DFT results

| crystal | space group | system | measured | functional | result |
|---|---|---|---|---|---|
| La3CeCu2O8 | Amm2 | at 4 GPa | - | PBEsol | length of lattice vector a 5.568 Å; cell length b 5.572 Å; lattice parameter c 11.97 Å; crystal density 7.262 g/cm^3; avg. NN distance r$_{NN}$ 2.154 Å; shortest bond length from Ce to its first coordination sphere 2.246 Å |
| BaSbH | P1 | ε$_{biax}$ = +3% in the (010) plane | - | PBEsol | length of lattice vector a 5.525 Å; cell length b 5.381 Å; lattice parameter c 6.736 Å; crystal density 5.018 g/cm^3; avg. NN distance r$_{NN}$ 2.146 Å; shortest bond length from Sb to its first coordination sphere 2.660 Å |
| PdZrGe | Pnma | - | a = 6.677, b = 3.954, c = 7.702 Å (quoted from experiment, on the paper's own axes) | r2SCAN | length of lattice vector a 6.706 Å; cell length b 3.964 Å; lattice parameter c 7.735 Å; crystal density 8.731 g/cm^3; avg. NN distance r$_{NN}$ 2.623 Å; shortest Pd nearest-neighbor distance 2.544 Å |
| NiKO$_6$I | P312 | -1.2% [0001] uniaxial strain | - | HSE06 | length of lattice vector a 4.938 Å; lattice parameter c 6.046 Å; crystal density 4.170 g/cm^3; avg. NN distance r$_{NN}$ 1.959 Å; shortest bond length from O to its first coordination sphere 1.863 Å; largest O–ligand distance in the first coordination shell 1.870 Å |
| ErOF | R$\bar{3}$m | ε$_{biax}$ = -1% in the (0001) plane | unstrained ErOF (phase not stated): density 8.65 g/cm³; unstrained ErOF (rhombohedral, R-3m): a = 3.782, c = 18.81 Å (hexagonal axes) | PBEsol | length of lattice vector a 3.723 Å; lattice parameter c 18.96 Å; crystal density 8.852 g/cm^3; avg. NN distance r$_{NN}$ 2.279 Å; shortest bond length from O to its first coordination sphere 2.224 Å; largest O–ligand distance in the first coordination shell 2.253 Å |
| ZnSb2O6 | C2/m | at 20 GPa | ZnSb2O6 (tetragonal, C4 type, P42/mnm) at ambient pressure: density 6.75 g/cm³ | HSE06 | length of lattice vector a 9.550 Å; cell length b 3.686 Å; lattice parameter c 6.118 Å; crystal density 6.963 g/cm^3; avg. NN distance r$_{NN}$ 1.877 Å; shortest bond length from Zn to its first coordination sphere 1.874 Å |
| SiO2 | P6322 | -0.8% uniaxial strain along [11-20] | unstrained SiO2 (amorphous, fused quartz): density 2200 kg/m³ (298 K); unstrained SiO2 (β-tridymite (intermediate), P6322): a = 5.01 Å | HSE06 | length of lattice vector a 5.075 Å; lattice parameter c 8.561 Å; crystal density 2.096 g/cm^3; avg. NN distance r$_{NN}$ 1.605 Å; shortest bond length from O to its first coordination sphere 1.601 Å; largest O–ligand distance in the first coordination shell 1.609 Å |
| GeBi6Te10 | R-3m | -1.2% biaxial strain in the (0001) plane | unstrained GeBi6Te10 (trigonal, R-3m): a = 4.359, c = 102.01 Å, density 7.769 g/cm³ (from X-ray cell) | r²SCAN+D3(BJ) | length of lattice vector a 4.314 Å; lattice parameter c 106.2 Å; crystal density 7.577 g/cm^3; avg. NN distance r$_{NN}$ 3.057 Å; shortest bond length from Bi to its first coordination sphere 3.043 Å; largest Bi–ligand distance in the first coordination shell 3.257 Å |
| Al$_2$InBN$_4$ | Cm | - | - | r2SCAN | length of lattice vector a 11.38 Å; cell length b 3.126 Å; lattice parameter c 5.336 Å; crystal density 4.650 g/cm^3; avg. NN distance r$_{NN}$ 1.766 Å; conventional unit cell angle β 117.6 deg |
| Ga$_2$NiCo | P4/mmm | ordered P4/mmm structure with 33% unlike-atom pairs | - | r2SCAN | length of lattice vector a 2.742 Å; lattice parameter c 18.75 Å; crystal density 9.088 g/cm^3; avg. NN distance r$_{NN}$ 2.481 Å |
| SiC | P3m1 | ε$_{biax}$ = +2% in the (11$\bar{2}$0) plane | unstrained SiC (2H wurtzite, P63mc): density 3.2 g/cm³ (single crystal, X-ray density, X-ray diffraction) | PBEsol | length of lattice vector a 3.121 Å; lattice parameter c 12.85 Å; crystal density 3.114 g/cm^3; avg. NN distance r$_{NN}$ 1.897 Å; shortest bond length from Si to its first coordination sphere 1.896 Å; largest Si–ligand distance in the first coordination shell 1.926 Å |
| Ga$_2$BeTe$_4$ | I$\bar{4}$ | ε$_{biax}$ = +1% in the (001) plane | - | HSE06 | length of lattice vector a 5.898 Å; lattice parameter c 11.68 Å; crystal density 5.385 g/cm^3; avg. NN distance r$_{NN}$ 2.523 Å; shortest bond length from Ga to its first coordination sphere 2.636 Å; largest Ga–ligand distance in the first coordination shell 2.652 Å |
| VNaCs$_2$ClF$_5$ | I4mm | spin polarization neglected | - | PBEsol | length of lattice vector a 6.356 Å; lattice parameter c 9.188 Å; crystal density 4.206 g/cm^3; avg. NN distance r$_{NN}$ 2.259 Å |
| Mg$_2$Sn$_3$Se$_2$Te$_3$ | Immm | ε$_{biax}$ = +0.75% in the (001) plane | - | HSE06 | length of lattice vector a 4.242 Å; cell length b 6.241 Å; lattice parameter c 21.28 Å; crystal density 5.574 g/cm^3; avg. NN distance r$_{NN}$ 2.912 Å; shortest bond length from Te to its first coordination sphere 3.000 Å |
| Ga$_2$Ru$_3$Mo$_3$ | R3m | ε$_{biax}$ = +1% in the (0001) plane | - | r2SCAN | length of lattice vector a 4.380 Å; lattice parameter c 21.06 Å; crystal density 10.40 g/cm^3; avg. NN distance r$_{NN}$ 2.605 Å; shortest bond length from Mo to its first coordination sphere 2.571 Å; largest Mo–ligand distance in the first coordination shell 2.689 Å |
| SnPb$_3$Te$_4$ | C2/m | ε$_{biax}$ = +0.5% in the (001) plane | - | r2SCAN | length of lattice vector a 15.31 Å; cell length b 4.615 Å; lattice parameter c 7.928 Å; crystal density 7.527 g/cm^3; avg. NN distance r$_{NN}$ 3.227 Å; shortest bond length from Te to its first coordination sphere 3.207 Å |